First-principles data

## La7Ir3 (#186), neutral Ir self-interstitial (Ir_{i}), supercell of 40 atoms, under iridium-rich conditions
OFR2 results
remark: doubtful: it includes the strain energy of another functional's geometry
formation enthalpy: -0.9 eV

## CuMnZrS4 (#74), neutral Zr monovacancy (V_{Zr}), calculated in a cell of 28 atoms
GAM results
density of states N(E) averaged over approximately EF ± 0.4 eV: 0.430 states/eV per atom
spin polarization around the Fermi energy: 70.48 %
net magnetic moment of the simulation cell (spin only): 12.01 Bohr magnetons
maximum atom-resolved spin moment: 3.789 Bohr magnetons

## BaAlP2O8 (#164), neutral P monovacancy (V_{P}), calculated in a cell of 36 atoms
DFT (PBEsol) results
remark: doubtful: the cell isn't fully relaxed
density of states N(E) averaged over approximately EF ± 0.4 eV: 0.483 states/eV per atom

## Y6ScInN8 (#10), O at the N position (O_{N}) (site 3 of 4), 1 out of 16
DFT (PBEsol) results
ΔE_sub: -3.1 eV

## Sn2Pt2S7Te (#8), neutral S monovacancy (V_{S}) (site 1 of 5), calculated in a cell of 24 atoms
evGW0@r2SCAN results
calculated largest Eg near the Fermi energy: 1.163 eV
calculated highest occupied to lowest unoccupied eigenvalue gap: 1.163 eV

## Ca5Ga(110) (#123), film 10.6 angstroms in thickness
r2SCAN+D4 results
density of states N(E) averaged over approximately EF ± 0.2 eV: 0.866 states/eV per atom

## Ga2PSb (#156)
r2SCAN meta-GGA results
E_form: -0.3 eV per atom

## A15 V3Pd (Pm-3n), As substituting for Pd, 1 in 8
SevenNet-0 (machine-learned potential) results
ΔE_sub: -1.2 eV

## CdSnAsSb(010) (#9), film 17.9 angstroms in thickness
HLE16 results
calculated bandgap energy: 0.5 eV

## Sc2MoO6(001) (#136), film 9.3 angstroms in thickness
r2SCAN meta-GGA results
calculated bandgap energy: 2.1 eV

## BaCuSbSe3(010) (#11), film 4.1 angstroms in thickness
HSE06 hybrid DFT results
mean NN distance: 2.547 angstrom
film thickness (nucleus to nucleus): 2.351 angstrom
smallest interatomic separation: 2.384 angstrom

## Sr2NiCu3Si2 (P3m1), (11-20) surface, 10.2 Å film
r2SCAN meta-GGA results
electron work function: 3.4 eV

## Ca3BSbO3 (P63/mmc), Al substituting for B, 1 in 6
r2SCAN meta-GGA results
ΔE_sub: 1.0 eV

## ScRuSi(10-10) (#189), film 5.9 angstroms in thickness
HISS+SOC results
calculated bandgap energy: 0.0 eV
lab value: bulk ScRuSi (Pnma): band gap = 0 eV (a metal, no gap)

## Sc4RuPd3(110) (#123), film 9.1 angstroms in thickness
HSE06 hybrid DFT results
remark: doubtful: it includes the strain energy of another functional's geometry
surface energy: 1.5 J/m²

## Ta2O5 (Cmmm), F substituting for O (site 2 of 3), 5% F
B3LYP results
remark: doubtful
net magnetic moment of the simulation cell (spin only): 0.111 Bohr magnetons
maximum atom-resolved spin moment: 0.051 Bohr magnetons

## UAuSn (#194)
DFT-LDA results
magnetic moment per atom: 0.9 μB per atom

## Mg3Ga2Al, (010) surface slab, ~7 Å thick ({001} of the parent tetragonal lattice), outermost Mg replaced by Cd
HSE06 hybrid DFT results
remark: doubtful
electron work function: 4.1 eV

## ZrIr4Sn6, (001) surface slab, about 10 Å thick, orientation given in the ordered crystal's axes, with lead in place of the outermost tin
mBEEF results
electron work function: 4.3 eV

## ZnCdGe2O6 (#146)
r2SCAN meta-GGA results
density: 6.947 g/cm3
mean NN distance: 1.928 angstrom
unit-cell edge length a: 5.156 angstrom
lattice parameter c: 13.05 angstrom
average distance between Zn and its 3 nearest neighbours: 2.037 angstrom
average distance between Cd and its 3 nearest neighbours: 2.153 angstrom

## Fe2CoPt2Ni (P4mm), (110) surface, 3.7 Å film
EAM (force field) results
surface energy: 2.5 J/m²

## Ca3TaO6 (#148), neutral O monovacancy (V_{O}) (site 2 of 2), calculated in a cell of 40 atoms
r2SCAN meta-GGA results
largest displacement magnitude among host-lattice atoms: 0.563 angstrom

## In3PAs2 (#6), Zn at the In position (Zn_{In}) (site 4 of 6), 1 out of 12
HSE06 hybrid DFT results
calculated largest Eg near the Fermi energy: 0.705 eV
calculated highest occupied to lowest unoccupied eigenvalue gap: 0.000 eV
lab value: undoped In3PAs2 (alloy, F-43m): band gap = 0.7 eV (0 K, transmission edge and photoluminescence)

## Ti6WO12(10-11) (#148), film 11.3 angstroms in thickness
r2SCAN meta-GGA results
remark: doubtful
magnetic moment per atom: 0.1 μB per atom